Computed values

Within MS-PBEl, LaY5SbAs5 (P1) (remark: doubtful: it includes the strain energy of another functional's geometry) is found to have a ΔH$_f$ of -1.5 eV/atom. Fe2Al3Si (Fd-3m) was studied in DFT-PBEsol, where its ΔH$_f$ equals -0.5 eV/atom. K2RbTlCd2Si2S8 (P222) was studied in DFT-PBEsol, where its ΔH$_f$ equals -0.9 eV/atom. Within OFR2, AgPd$_3$Te (P2$_1$/m) (remark: doubtful: it includes the strain energy of another functional's geometry) is found to have a ΔH$_f$ of -0.2 eV/atom. Within hybrid DFT (HSE06), HP2-silicon disulfide (remark: doubtful: it includes the strain energy of another functional's geometry) is found to have a ΔH$_f$ of -0.7 eV/atom. Experiment gives SiS2 (Ibam) a formation enthalpy of -250 kJ/mol (298 K, thermochemical tables). Within rSCAN, GeO$_2$ (germanium dioxide) (Cc) (remark: doubtful: it includes the strain energy of another functional's geometry) is found to have a ΔH$_f$ of -1.7 eV/atom. In the lab, GeO2 (phase not stated) shows a formation enthalpy of -128.6 kcal/mol (298 K). Ge$_2$Nb$_2$Ni (C2/m) was studied in PET-OMat-S (machine-learned potential), where its ΔH$_f$ equals -0.4 eV/atom. C$_4$Nb$_3$Y$_2$ (C2/m) was studied in PET-OMAD-S (machine-learned potential), where its ΔH$_f$ equals -0.6 eV/atom. H$_2$KNiO$_5$P (Pmn2$_1$) was studied in DFT-PBEsol, where its ΔH$_f$ equals -1.7 eV/atom. Within hybrid DFT (HSE06), VMoF6 (R-3) is found to have a ΔH$_f$ of -3.0 eV/atom. Ag$_2$GaInMg$_4$S$_8$ (Amm2) was studied in AM05, where its ΔH$_f$ equals -0.9 eV/atom. Within PET-OMAD-S+D3(BJ) (machine-learned potential), MgS$_2$Zn (Pmc2$_1$) is found to have a ΔH$_f$ of -1.2 eV/atom. Within DFT (r2SCAN), AlCu$_2$ (P$\bar{3}$m1) is found to have a ΔH$_f$ of -0.2 eV/atom. Experiment gives AlCu2 (phase not stated) a formation enthalpy of -16.5 kcal/mol (298 K). AgAuSn8 (C222) was studied in PET-OMAD-S (machine-learned potential), where its ΔH$_f$ equals -0.1 eV/atom. Within rMS-RPBEl, Ag$_4$GeSb$_3$ (Pm$\bar{3}$m) (remark: doubtful: it includes the strain energy of another functional's geometry) is found to have a ΔH$_f$ of 0.2 eV/atom. Within MACE-MPA-0+D3(BJ) (machine-learned potential), Ca$_2$O$_{10}$PbTi$_3$ (P$\bar{1}$) is found to have a ΔH$_f$ of -2.9 eV/atom. Within vdW-DF3-opt1, GeSSe$_5$Sn$_2$ (Cm) is found to have a ΔH$_f$ of -0.3 eV/atom. Within OFR2, NiSSe (R$\bar{3}$m) (remark: doubtful: it includes the strain energy of another functional's geometry) is found to have a ΔH$_f$ of -0.3 eV/atom. Within hybrid DFT (HSE06), CHf$_3$Si (Cmcm) (remark: doubtful: it includes the strain energy of another functional's geometry) is found to have a ΔH$_f$ of -0.9 eV/atom. Cd$_8$S$_2$Se$_3$Te$_5$Zn$_2$ (C2) was studied in DFT (r2SCAN), where its ΔH$_f$ equals -0.7 eV/atom. An ultrathin sheet of Nb$_2$PdS$_4$Se$_2$ (C2/m) (1 ML) was studied in rVV10, where its ΔH$_f$ equals -0.8 eV/atom. Mo$_2$TaTiW$_2$ (I4/mmm) was studied in MACE-MPA-0 (machine-learned potential), where its ΔH$_f$ equals -0.1 eV/atom. C$_3$Ge$_2$Si$_2$Sn (P1) was studied in RPA@r2SCAN, where its ΔH$_f$ equals 0.3 eV/atom. Within hybrid DFT (HSE06), Mo$_4$Nb$_3$W$_4$ (C2/m) (remark: doubtful: it includes the strain energy of another functional's geometry) is found to have a ΔH$_f$ of -0.1 eV/atom.